Calculated properties

| crystal | symmetry | case | lab value | functional | volume per atom [Å³ per atom] |
|---|---|---|---|---|---|
| GeSn | P-6m2, No. 187 | - | - | r2SCAN+SOC | 28.8 |
| Ru2TaZr | P4/mmm, No. 123 | - | - | TM | 16.4 |
| AsBaGeRh2 | I4mm, No. 107 | -1.5% (001) biaxial strain | - | r2SCAN+SOC | 21.3 |
| Nb3TaTi2 | Cmmm, No. 65 | - | - | HSE06 hybrid DFT | 17.6 |
| HfPt2Ru2Sb4Ti3 | C2, No. 5 | - | - | SevenNet-l3i5 (machine-learned potential) | 20.3 |
| TaPtAl | Imma | - | - | HSEsol | 15.2 |
| VPt3 | Pm-3m | -1.5% uniaxial strain along [001] | unstrained VPt3 (Pm-3m): volume 14.59 Å³/atom (diffraction) | DFT (PBEsol) | 14.4 |
| Mg3ZnCd | Imm2 | at 2 GPa | - | HSE06 hybrid DFT | 20.5 |
| AlGaN4Sc2 | Cm, No. 8 | - | - | DFT (PBEsol) | 10.1 |
| Li4SSe | R-3m, No. 166 | - | - | DFT (PBEsol) | 16.3 |
| Br6MnPt | R-3, No. 148 | - | - | r2SCAN+rVV10 | 25.6 |
| InO2SZr4 | P-6m2, No. 187 | - | - | DFT-LDA | 15.2 |
| Zr6PtPd | Pm-3 | - | - | r2SCAN+SOC | 20.3 |
| Ge2LuRu4Si2Y | Amm2, No. 38 | - | - | DFT (PBEsol) | 16.6 |
| Ag2Rh5 | I4/mmm | - | - | r2SCAN meta-GGA | 14.7 |
| LiI | P-3m1 | - | LiI (Fm-3m): volume 27.00 Å³/atom (diffraction) | PET-OMat-S+D3(BJ) (machine-learned potential) | 30.6 |